DFT (PBEsol) gives Ta3WMo2 [Amm2] (uniaxial strain ∥ [010]: -0.75%) a V/N of 16.4 Å³ per atom.
MACE-MPA-0+D3(BJ) (machine-learned potential) predicts that ordered MoS1.5Se0.5 [P3m1] (uniaxial strain ∥ [1-100]: +1%) has a V/N of 18.4 Å³ per atom.
SevenNet-l3i5 (machine-learned potential) predicts that TiNiCu2Al8 [P422] (-1.2% (110) biaxial strain) has a V/N of 15.4 Å³ per atom.
DFT-LDA predicts that ScTi6Ta [P-6m2] has a V/N of 16.9 Å³ per atom.
DFT (r2SCAN) gives ZrTi3NbN5 [I4mm] (+1.2% biaxial strain in the (001) plane) a V/N of 10.6 Å³ per atom.
DFT (PBE) gives orthorhombic tridymite (silicon dioxide) [C222_1] (uniaxial strain ∥ [010]: +3%) a V/N of 15.8 Å³ per atom. Experimentally, unstrained SiO2 (C2221) has a volume of 15.08 Å³/atom (diffraction).
DFT-LDA gives InGaNSb [Pmc2_1] (uniaxial strain ∥ [001]: -1%) a V/N of 20.6 Å³ per atom.
r2SCAN+D3(BJ)-ATM predicts that Sc3GaO6 [R3] (at p = 20 GPa) has a V/N of 10.7 Å³ per atom.
PET-MAD-S 1.6 (machine-learned potential) predicts that aluminum arsenide (AlAs) has a V/N of 22.9 Å³ per atom. Experimentally, it has a volume of 22.67 Å³/atom (diffraction).
DFT (PBEsol) gives ZrWSi2 [Pmmm] (at p = 6 GPa) a V/N of 15.3 Å³ per atom.
DFT (PBEsol) predicts that ordered Cd0.5Hg0.5S0.5Te0.5 [R3m] has a V/N of 29.7 Å³ per atom.
r2SCAN+D3(BJ) predicts that 1T-titanium diselenide [P-3m1] (at p = 1.5 GPa) has a V/N of 20.9 Å³ per atom. Measurements on TiSe2 (P-3m1) at ambient pressure find a volume of 21.80 Å³/atom (diffraction).
PET-MAD-S 1.6 (machine-learned potential) predicts that ordered Ge0.75Si0.25 [P-4m2] (-3% (100) biaxial strain) has a V/N of 21.2 Å³ per atom.
vdW-DF2 predicts that β-cesium lead triiodide (-3% (001) biaxial strain) has a V/N of 50.2 Å³ per atom. Experiment gives unstrained CsPbI3 (Pnma) a volume of 44.51 Å³/atom (295 K, diffraction).
DFT (PBE) predicts that TaNbO5 [Pmc2_1] (+1.5% (010) biaxial strain) has a V/N of 18.3 Å³ per atom.
GFN1-xTB (tight binding) gives ordered Si0.5Sn0.5 [P3m1] a V/N of 27.3 Å³ per atom.
PET-MAD-S 1.6 (machine-learned potential) gives PbZnSe2 [R3m] (at p = 4.5 GPa) a V/N of 27.0 Å³ per atom.
DFT-LDA gives Sr2TiMnO6 [Fm-3m] (+2.4% (001) biaxial strain) a V/N of 11.3 Å³ per atom.
PET-OMAD-S (machine-learned potential) predicts that WNbCSi [R3m] has a V/N of 13.3 Å³ per atom.
DFT (PBE) gives MnSnSe3 [R3] (spins ferromagnetic) a V/N of 24.8 Å³ per atom.
DFT (r2SCAN) gives ordered Pb3HgS1.5Se2.5 [Pm] a V/N of 28.5 Å³ per atom.
MACE-MPA-0 (machine-learned potential) predicts that Mn5Si3 [P6_3/mcm] (uniaxial strain ∥ [11-20]: -1%) has a V/N of 11.7 Å³ per atom. Experiment gives unstrained Mn5Si3 (P63/mcm) a volume of 12.44 Å³/atom (diffraction).
DFT (PBEsol) gives C15 CaPd2 [Fd-3m] a V/N of 18.4 Å³ per atom.
MACE-MPA-0 (machine-learned potential) gives Fe2Pt3Ni3 [P4mm] a V/N of 13.2 Å³ per atom.